DFT results

ZrAg (space group #123) by PET-MAD-S 1.6 (machine-learned potential) -> formation energy from the elements -0.01 eV per atom
Al2B2N3Sb (space group #187) by rev-vdW-DF2 -> formation energy from the elements 1.92 eV per atom
Cs2CuScCl6 (space group P-3m1) by PET-OMat-S (machine-learned potential) -> formation energy from the elements -1.95 eV per atom
BaHg2P2 (space group P-3m1) by PBEsol -> formation energy from the elements -0.44 eV per atom
ordered Sc0.8Al0.2N (space group #166) by PBEsol -> formation energy from the elements -1.91 eV per atom
In6VGe2O9 (space group #139) by PBE+U -> formation energy from the elements -1.50 eV per atom
Ga7P6As (space group #8) by PBE (remark: doubtful: it includes the strain energy of another functional's geometry) -> formation energy from the elements -0.38 eV per atom
Na2V3S6Te (space group #189) by LDA -> formation energy from the elements -1.13 eV per atom
Cu2GeSe3 (space group Cc) by LDA (remark: doubtful: it includes the strain energy of another functional's geometry) -> formation energy from the elements -0.22 eV per atom [expt.: formation enthalpy -173.9 kJ/mol (powder, 298 K, EMF with a solid Cu+ electrolyte)]
Y4As2O3 (space group P-6m2) by TPSS (remark: doubtful: it includes the strain energy of another functional's geometry) -> formation energy from the elements -2.43 eV per atom
YZr2Ni3Al3 (space group #8) by PET-OMat-S (machine-learned potential) -> formation energy from the elements -0.63 eV per atom
ordered Mg0.25Zn0.75S (space group #8) by PBEsol -> formation energy from the elements -0.96 eV per atom
Gd3Pt2Al2 (space group #57) by PBE+U -> formation energy from the elements -0.91 eV per atom
PdNi3Ag2Sn2 (space group Pm) by SevenNet-l3i5 (machine-learned potential) -> formation energy from the elements -0.11 eV per atom
BaMgAsF (space group P4/nmm) by r2SCAN -> formation energy from the elements -2.34 eV per atom
TlNiFeF6 (space group #15) by PBE+U -> formation energy from the elements -2.45 eV per atom